First-principles data

Ir1 Mn1 Pd1 Ti1 (P4$_2$/mmc, #131) / DFT (PBEsol) / enthalpy of formation -0.5 eV atom⁻¹
Fe3 Zn1 (Immm, #71) / vdW-DF-cx / enthalpy of formation 0.0 eV atom⁻¹
Co4 Fe8 Ge3 Sn1 (P-43m, #215) / DFT (r2SCAN) / enthalpy of formation -0.1 eV atom⁻¹
In1 Mn1 Pd6 (P4/mmm, #123) / MS2 / enthalpy of formation -0.4 eV atom⁻¹
Mg5CoS6 (C2/m) / PET-OMat-S (machine-learned potential) / enthalpy of formation -1.2 eV atom⁻¹
As2 B3 In3 N4 (Amm2, #38) / rev-vdW-DF2 / enthalpy of formation 0.0 eV atom⁻¹
platinum monosulfide (P6$_3$mc, #186) / PET-OMat-S (machine-learned potential) / enthalpy of formation 0.0 eV atom⁻¹; vs expt.: PtS (cooperite, P42/mmc): formation enthalpy -81.6 kJ/mol
Ba2Al2O5 (P4/mmm) / MS2 (remark: doubtful: it includes the strain energy of another functional's geometry) / enthalpy of formation -2.8 eV atom⁻¹
RbCaSbBr6 (P-31c) / r2SCAN+rVV10 (remark: doubtful: it includes the strain energy of another functional's geometry) / enthalpy of formation -1.7 eV atom⁻¹
Sr2Te3 (P-1) / r2SCAN+D3(BJ) / enthalpy of formation -1.5 eV atom⁻¹
Nb1 Ni1 (P4/mmm, #123) / AM05 / enthalpy of formation -0.2 eV atom⁻¹; vs expt.: Nb6.5Ni6.5 (alloy, R-3m): formation enthalpy -293.8 kJ/mol (calorimetry)
Fe1 Pd2 Ti1 (I4/mmm, #139) / WC (remark: doubtful) / enthalpy of formation -0.4 eV atom⁻¹
Al1 Sc3 Te6 (R-3, #148) / DFT (r2SCAN) / enthalpy of formation -1.2 eV atom⁻¹
FeCu (P4/mmm) / RPA@PBEsol (remark: doubtful: it includes the strain energy of another functional's geometry) / enthalpy of formation 0.1 eV atom⁻¹; vs expt.: FeCu (alloy, Fm-3m): formation enthalpy 25.99 kJ/mol (DSC heat of decomposition into Fe and Cu)
Au1 Ga1 Nb1 (P-6m2, #187) / AM05 / enthalpy of formation -0.2 eV atom⁻¹
Pt5 Rh1 Ru4 (P4/mmm, #123) / MACE-MPA-0 (machine-learned potential) / enthalpy of formation 0.1 eV atom⁻¹